Computed values

VHfZrNbO8 (space group No. 82), at 3 GPa / HSEsol / magnetization M 0.17 Bohr magnetons per atom
LaFeO3 (space group R3m) / PBE+U / magnetization M 0.00 Bohr magnetons per atom; vs experiment: LaFeO3 (orthorhombic perovskite, Pnma): saturation moment per atom = 0.0088 μB (single crystal, in a saturating field, weak ferromagnetic moment of canted antiferromagnet)
Ti2Mo2CN3 (space group No. 156), -0.5% uniaxial strain along [0001] / rev-vdW-DF2 (remark: doubtful) / magnetization M 0.11 Bohr magnetons per atom
monoclinic Cr3Se4, +2% uniaxial strain along [010], other dimensions held / GGA-PBE / magnetization M 1.43 Bohr magnetons per atom
spinel CoNi2O4 (space group Fd-3m) / GGA-PBEsol (remark: doubtful) / magnetization M 0.14 Bohr magnetons per atom
CoZnO3 (space group No. 148) / PW91 / magnetization M 0.20 Bohr magnetons per atom
Co (space group Fm-3m) / GGA-PBEsol / magnetization M 1.62 Bohr magnetons per atom; vs experiment: saturation moment per atom = 1.7 μB (fcc, bulk phase value)
FeCo2Ni (space group No. 156), on the lattice of IrCo2Ni / LDA / magnetization M 1.64 Bohr magnetons per atom
Zr3RhCo2Tl3 (space group No. 190) / GGA-PBE / magnetization M 0.00 Bohr magnetons per atom
Co4GaGe3 (space group No. 146) / LDA / magnetization M 0.08 Bohr magnetons per atom
cubic BaFeO3 (space group No. 221) / BLYP / magnetization M 0.70 Bohr magnetons per atom; vs experiment: saturation moment per atom = 0.7 μB (cubic perovskite, powder, in a saturating field, magnetisation)
Co2ZrSnH6 (space group No. 38), spins alternating (100) planes / GGA-PBE / magnetization M 0.05 Bohr magnetons per atom
NbMnGe (space group P-62m) / GGA-PBE / magnetization M 0.68 Bohr magnetons per atom
La2CoVO6 (space group P4/mmm) / GGA-PBEsol (remark: doubtful) / magnetization M 0.17 Bohr magnetons per atom
FePt2Ni (space group No. 123) / GGA-PBE / magnetization M 1.05 Bohr magnetons per atom
2H-BaMnO3 (space group No. 194) / rev-vdW-DF2 (remark: not the ground state) / magnetization M 0.60 Bohr magnetons per atom
NiO, sheet, +1.2% uniaxial strain in its plane, at right angles to a shortest lattice vector / RPBE / magnetization M 0.63 Bohr magnetons per atom
zircon-type GdVO4 / PBE+U / magnetization M 1.17 Bohr magnetons per atom
HfMoV2O8 (space group No. 3) / AM05 / magnetization M 0.30 Bohr magnetons per atom
Hf3V2N5 (space group No. 166) / GGA-PBE / magnetization M 0.14 Bohr magnetons per atom
CsTiOSe (space group No. 25) / GGA-PBE / magnetization M 0.22 Bohr magnetons per atom
Cd3MnTe4 (space group No. 25) / LDA / magnetization M 0.00 Bohr magnetons per atom
KTi2TaO6 (space group No. 99), at 5 GPa / r²SCAN (remark: not the ground state) / magnetization M 0.17 Bohr magnetons per atom
CoCuAl (space group No. 156) / GGA-PBEsol / magnetization M 0.36 Bohr magnetons per atom
CoRhAl2 (space group No. 123), on the lattice of RuRhAl2 / GGA-PBEsol / magnetization M 0.00 Bohr magnetons per atom
Co3Pt2Cu3 (space group P4mm) / AM05 / magnetization M 0.75 Bohr magnetons per atom
Fe7Pt8Pd (space group Cmmm) / AM05 / magnetization M 1.45 Bohr magnetons per atom
YMn2GeC (space group No. 63), spins alternating (100) planes / optB86b-vdW / magnetization M 0.00 Bohr magnetons per atom
Fe4CoPt3 (space group No. 139) / r²SCAN / magnetization M 1.89 Bohr magnetons per atom
TaNbMo2Co8 (space group No. 156) / r²SCAN (remark: doubtful) / magnetization M 1.21 Bohr magnetons per atom
Co4Mn3Al (space group No. 229) / GGA-PBE / magnetization M 1.50 Bohr magnetons per atom
Ba3VF10 (space group No. 63) / PBE+U / magnetization M 0.07 Bohr magnetons per atom